## Zn$_4$MgS$_2$O$_3$ (space group Cm)
r²SCAN results
conduction-band effective mass: 0.22 m₀

## Al$_{10}$MoNb (space group R-3), Zn replacing Al (next to 9 Al and 3 Nb), 10% Zn-doped
rev-vdW-DF2 results
near-Fermi-level density of states (DOS, window half-width ≈ 0.4 eV): 0.402 states/eV per atom

## W$_2$Ta$_2$GeSi$_7$ (space group Imm2), neutral vacant Si site (site 2 of 7), pure-element reservoirs, 24-atom supercell
PBE results
defect formation energy: 2.89 eV

## BiCdO$_2$Br (space group P2$_1$/m)
PBE+D3(BJ) results
volume per atom: 20.2 Å3/atom

## Pd$_2$LaSb$_2$(1 0 0) surface (space group P4/nmm), 7.0 Å thick film
r²SCAN results
remark: doubtful
near-Fermi-level density of states (DOS, window half-width ≈ 0.2 eV): 0.487 states/eV per atom

## quartz (SiO$_2$) (space group P3$_2$21), (0001) slab, 10.9 Å thick film
r²SCAN results
surface formation energy: 2.59 J m-2
lab value: SiO2 (quartz, P3121): mean surface energy = 0.78 J/m² (powder)

## HfPtS4 (space group P2/m), sheet, 3 layers
PBE+D3(BJ) results
calculated E$_g$^dir: 1.077 eV

## Ti$_2$ZrHfO$_8$ (space group I-4), neutral vacant O site (site 1 of 2), pure-element reservoirs, 24-atom supercell
SevenNet-l3i5 (machine-learned potential) results
defect formation energy: 5.55 eV

## Pb3SSeTe (space group P3m1)
r²SCAN results
calculated widest gap in the density of states around E$_F$: 0.809 eV
calculated ε(lowest unoccupied) − ε(highest occupied): 0.809 eV

## Mg$_3$SeTe$_2$(10-10) surface (space group P6$_3$mc), 11.7 Å thick film
PBE results
VBM depth below vacuum: 5.67 eV

## AlGa$_3$N$_4$ (space group P3m1)
AM05 results
remark: doubtful: it includes the strain energy of another functional's geometry
E$_{form}$: -0.86 eV atom⁻¹

## face-centered cubic Ir, Co substitutional, 1 in every 27 substituted
PBEsol results
near-Fermi-level density of states (DOS, window half-width ≈ 0.4 eV): 0.925 states/eV per atom
spin polarization near the Fermi level: 1.61 %
total magnetization of the cell: 1.224 μB
maximum spin magnetic moment on a single atom: 0.791 μB

## CuPt-ordered Ga$_2$PAs(11-20) surface, 5.9 Å thick film
revPBE results
VBM depth below vacuum: 5.15 eV

## SnSi$_5$ (space group P3m1)
HSE03 results
calculated widest gap in the density of states around E$_F$: 0.562 eV
calculated ε(lowest unoccupied) − ε(highest occupied): 0.562 eV

## AuSrSi$_3$ (space group I4mm), Al replacing Si (5-fold site), 1 in every 15 substituted
r²SCAN results
near-Fermi-level density of states (DOS, window half-width ≈ 0.4 eV): 0.263 states/eV per atom

## LiBGeO4 (space group I-4), Mg substituting for Li, under -1.2% of biaxial strain in the (001) plane, 1 in 8
PBEsol results
cell parameter a: 4.456 angstrom
lattice parameter c: 7.048 angstrom
average distance from the dopant site to its 4 nearest neighbors: 1.977 angstrom
atomic volume change ΔΩ/Ω$_0$: 0.915 %

## GaAlN2 (space group Cm)
HSE06@PBE results
calculated E$_g$^dir: 4.036 eV

## ZrSSe (space group P3m1), neutral S on the Se site, 27 atoms/cell
HSE06@PBE results
calculated widest gap in the density of states around E$_F$: 1.576 eV
calculated ε(lowest unoccupied) − ε(highest occupied): 1.576 eV
lab value: undoped ZrSSe (alloy, P-3m1): band gap = 1.32 eV (optical absorption)

## double perovskite TiLa$_2$MgO$_6$
PBE results
volume per atom: 12.5 Å3/atom
lab value: volume = 12.10 Å³/atom (diffraction)

## ThMnSe3 (space group Cmcm), P substituting for Se (5-fold site), 16.7% P
r²SCAN results
remark: not the ground state; doubtful: it relaxed to a cell whose proportions differ from the given one's by over 8%
near-Fermi-level density of states (DOS, window half-width ≈ 0.4 eV): 0.307 states/eV per atom
spin polarization near the Fermi level: 88.40 %
total magnetization of the cell: 9.01 μB
maximum spin magnetic moment on a single atom: 4.232 μB

## Pb$_3$Sn$_2$Si$_3$(11-20) surface (space group P3m1), 6.6 Å thick film
r²SCAN results
work function Φ: 4.34 eV

## LiBi (space group P4/mmm)
WC results
mean Fermi velocity ⟨v$_F$⟩: 13.76 10⁵ m/s

## cubic Laves phase V$_2$Zr, Mn replacing vanadium, 1 in every 16 substituted
PBEsol results
substitution energy: -0.99 eV

## Zn$_2$CuNi(1 1 0) surface (space group P4/mmm), 3.8 Å thick film
PBE results
mean nearest-neighbour (NN) spacing: 2.471 angstrom
geometric slab thickness excluding atomic radii: 2.215 angstrom
minimum atomic pair distance r$_{min}$: 2.416 angstrom

## ZnSiO$_3$ (space group C2/m), neutral vacant Si site, 30 atoms/cell
PBE results
remark: doubtful
total magnetization of the cell: 4 μB

## Al$_2$YSc$_3$N$_6$ (space group C2)
PBEsol results
remark: doubtful: it includes the strain energy of another functional's geometry
E$_{form}$: -1.66 eV atom⁻¹

## SiGe7 (space group P-42m), neutral Ge vacancy (site 1 of 3), under -1.5% of biaxial strain in the (001) plane, 32-atom cell
PBE results
avg. 1NN radial relaxation around the defect (+ outward, − inward): -0.375 angstrom
maximum host-atom displacement: 0.522 angstrom

## NbGa$_2$SbO$_8$ (space group Cm)
PBEsol results
cell parameter a: 12.43 angstrom
b: 3.840 angstrom
lattice parameter c: 6.574 angstrom

## Re$_2$C (space group P6$_3$/mmc), Fe replacing Re, 1 in every 16 substituted
PBEsol results
substitution energy: 0.80 eV

## Sn$_2$Si$_3$C$_2$Ge$_3$(11-20) surface (space group R3m), 3.7 Å thick film
LDA results
conduction band minimum below the vacuum level: 4.55 eV

## Al$_4$PAsSb$_2$(11-20) surface (space group R3m), 6.3 Å thick film
PBE results
surface formation energy: 0.59 J m-2

## InGaAsSb(11-20) surface (space group R3m), 8.8 Å thick film
PBE results
VBM depth below vacuum: 4.73 eV